HoPS in Pnma
functional: r2SCAN meta-GGA
atomic volume: 19.6 Å3/atom

AgBiMo₂O₈ in I4̄
functional: r2SCAN meta-GGA
atomic volume: 13.4 Å3/atom

VSn₂ in Fddd
functional: r2SCAN meta-GGA
atomic volume: 20.7 Å3/atom
lab value: volume = 20.24 Å³/atom (diffraction)

LiCo6P4 in P-6m2
functional: r2SCAN meta-GGA
atomic volume: 11.0 Å3/atom

ThOSe (thorium oxyselenide) in P4/nmm
functional: r2SCAN meta-GGA
atomic volume: 19.2 Å3/atom
lab value: volume = 18.88 Å³/atom (100 K, diffraction)

CuMgCr₄Se₈ in F4̄3m
functional: r2SCAN meta-GGA
atomic volume: 21.0 Å3/atom

BaAl₂(P₂O₇)₂ in P1̄
functional: r2SCAN meta-GGA
atomic volume: 12.7 Å3/atom

AgGaAl₄S₈ in P4̄2m
functional: r2SCAN meta-GGA
atomic volume: 21.7 Å3/atom